First-principles data

compound	symmetry	case	lab value	theory	remark	result
CdBiP	C2	-	-	PET-OMat-S (machine-learned potential)	-	VRH shear modulus G 13.25 GPa; E_VRH 34.34 GPa; isotropic Poisson ratio (VRH) 0.296; longitudinal sound velocity vl (polycrystalline) 2.608 km s⁻¹; transverse elastic wave velocity in the polycrystal 1.405 km s⁻¹; Debye temperature from elastic constants 151.9 K
Ag2GeSe3TeZn	Cm	-	-	PBEsol	-	volume per atom 25.5 Å^3/atom
GaIn7S4Se4	P3m1	-	-	B1WC	-	calculated band-gap energy 1.32 eV
Co3Fe2	P3m1	-2% uniaxial strain parallel to [0001]	-	PBEsol	-	a-axis length 2.474 Å; c-axis lattice parameter 20.07 Å; ρ_calc 9.007 g/cm3; mean nearest-neighbour (NN) spacing 2.438 Å; shortest Fe–neighbor distance in the first coordination shell 2.458 Å; largest Fe–ligand distance in the first coordination shell 2.543 Å
Pt5Zn	P4/mmm	-	-	PBEsol	-	elastic stiffness coefficient c33 315.9 GPa; elastic stiffness coefficient c44 79.71 GPa; isotropic Poisson ratio (VRH) 0.377; longitudinal sound velocity vl (polycrystalline) 4.217 km s⁻¹; transverse elastic wave velocity in the polycrystal 1.873 km s⁻¹; Debye temperature from elastic constants 257.0 K
B5AlN4As2	R3	-	-	r²SCAN0	-	calculated minimum vertical band gap 3.860 eV; median energy of optical transitions 8.921 eV
Ta2Nb2MoP5	P-6m2	-0.75% uniaxial strain along [11-20]	-	PET-OMat-S (machine-learned potential)	-	volume per atom 15.7 Å^3/atom
lithium niobate-type magnesium titanate	-	(0001) plane strained biaxially by -2%	unstrained MgTiO3 (R-3): volume = 10.26 Å³/atom (diffraction)	PET-MAD-S 1.6 (machine-learned potential)	-	volume per atom 9.9 Å^3/atom
Br6CdOs	R-3	-	-	LAK	-	reflectance R at λ = 589 nm 14.17 %; RI at 589 nm 2.155; optical constant k at λ = 589 nm 0.298; RI at 193 nm 1.623; optical constant k at λ = 193 nm 1.014
Ru7V	P-6m2	-	-	PBEsol	without LO-TO splitting	highest Γ-point phonon frequency 244 1/cm
RuNi2Pt2Pd	P4/mmm	-	-	HSE06	-	magnetization M 0.55 μ_B/atom
body-centered tetragonal niobium dioxide	I41/a	(001) plane strained biaxially by +1%	-	MACE-MPA-0 (machine-learned potential)	without LO-TO splitting	highest Γ-point phonon frequency 606 1/cm
MnMoP2	P63/mmc	-	-	PBEsol	-	density of states N(E) averaged over approximately EF ± 0.2 eV 0.492 states/eV per atom; electron spin polarization in an energy window around EF -16.27 %; VRH shear modulus G 131.7 GPa; E_VRH 325.6 GPa; elastic stiffness coefficient c11 316.1 GPa; elastic stiffness coefficient c12 114.6 GPa
Cd2Hg6Sr	Immm	-	-	AM05	-	calculated band-gap energy 0.00 eV
CuTe2Y	C2/m	-	-	PBEsol	doubtful: the gap is so narrow that the bands may be inverted	hole eff. mass (directional harmonic avg.) 0.247 m₀
YCuSi	P4/nmm	at 3 GPa	-	HSE06	-	density of states N(E) averaged over approximately EF ± 0.2 eV 0.252 states/eV per atom
TiCoGe	P63/mmc	-	-	HSE06	-	min. optical phonon freq. at Γ (imag. as negative) 133.0 1/cm
Ga4Li3Mg	P-4m2	-	-	PBEsol	-	heat of formation -0.22 eV atom⁻¹
Cu4NbRh	F-43m	-	-	RPA@r²SCAN	-	heat of formation -0.12 eV atom⁻¹
CaCu4O6Pb	Pmm2	-	-	r2SCAN	-	heat of formation -1.19 eV atom⁻¹
CoNbNi4	F-43m	-	-	rev-vdW-DF2	-	magnetization M 0.30 μ_B/atom
Mn2NbS4	C2/m	-	-	SevenNet-0 (machine-learned potential)	-	heat of formation -0.70 eV atom⁻¹
Li2HgSiSSe3	Cm	Cm order with 67% unlike pairs	-	PBE0	-	calculated band-gap energy 2.96 eV
Al3AuO6	P-1	at a pressure of 4 GPa	-	SevenNet-0 (machine-learned potential)	-	volume per atom 10.2 Å^3/atom